First-principles data

Within DFT-r2SCAN, AuO2Rb (#63) is found to have an ion-clamped dielectric constant (r²SCAN) of 3.35.
B2LaMn2 (#139) was studied in DFT-r2SCAN, where its maximum magnetic moment on an individual atom equals 2.25 Bohr magnetons, its net magnetization equals 0.71 T, its abs(P(EF)) equals 38 % and its energy gain of the FM state over the most stable alternative spin configuration equals 36.3 meV per magnetic atom.
Co4CuO5 (#12) was studied in r2SCAN+U, where its ρ_calc equals 6.49 g/cm3 and its energy relative to competing phases equals 45 meV atom⁻¹.
Within DFT-r2SCAN, Cs2NaO4Rb (#5) is found to have an enthalpy of formation of -1.09 eV atom⁻¹.
calcite-type AlBO3 was studied in Slack's formula on PBEsol's elastic constants, where its Slack-model lattice thermal conductivity κL at 300 K equals 43.6 W/m·K.
Within r2SCAN+U, H2MoO4Sc (#43) is found to have a largest altermagnetic band splitting of 0.18 eV, a mean altermagnetic band splitting of 0.050 eV and an energy gain of the most stable altermagnetic configuration over the lowest non-altermagnetic one of 1.0 meV per magnetic atom.
When CaCuP (hexagonal, planar Cu-P sheets, P63/mmc) is measured, the band gap is 0.9 eV (film, optical transmission and reflection). Within DFT-HSE06, CaCuP (P63/mmc) is found to have a theoretical electronic band gap of 0.41 eV.
Ni4UO8 (C2/m) was studied in r2SCAN+U, where its enthalpy of formation equals -1.52 eV atom⁻¹.
Lu2MnPt2 (#64) was studied in DFT-r2SCAN, where its maximum magnetic moment on an individual atom equals 3.88 Bohr magnetons, its net magnetization equals 0.00 T, its abs(P(EF)) equals 0.0 % and its energy gain of the FM state over the most stable alternative spin configuration equals -127 meV per magnetic atom.
paraelectric ISSb was studied in r2SCAN+rVV10, where its inter-chain binding energy per unit length equals 276 meV/Å and its dispersion-uncorrected chain binding energy Eb equals 117 meV/Å.
Within r2SCAN+rVV10, BiBr6Gd (#146) is found to have an enthalpy of formation of -1.45 eV atom⁻¹.
Within HSE06 with spin-orbit coupling, InN3SnZn (#8) is found to have a theoretical electronic band gap of 0.75 eV.
Rb2S (Pnma) was studied in r2SCAN with spin-orbit coupling, where its r2SCAN spin splitting at the valence band maximum equals 0.000 meV, its Rashba parameter at the VBM (r2SCAN) equals 0.00 eV Å, its CBM spin splitting (r2SCAN) equals 0.000 meV, its r²SCAN conduction-band-edge Rashba constant equals 0.00 eV Å and its valley splitting energy at the top of the valence band with the r2SCAN meta-GGA equals 0.000 meV.
Within r2SCAN+rVV10, ClH3LiN (#31) is found to have a ρ_calc of 1.38 g/cm3, an energy relative to competing phases of -20 meV atom⁻¹ and an E_coh per atom of 3.43 eV atom⁻¹.
Within DFT-r2SCAN, SbSiTa (#129) is found to have a bulk modulus K of 147 GPa.
MoCl3·H2O (#2) was studied in DFT-PBE, where its maximum magnetic moment on an individual atom equals 1.04 Bohr magnetons, its net magnetization equals 0.00 T and its energy gain of the FM state over the most stable alternative spin configuration equals -415 meV per magnetic atom.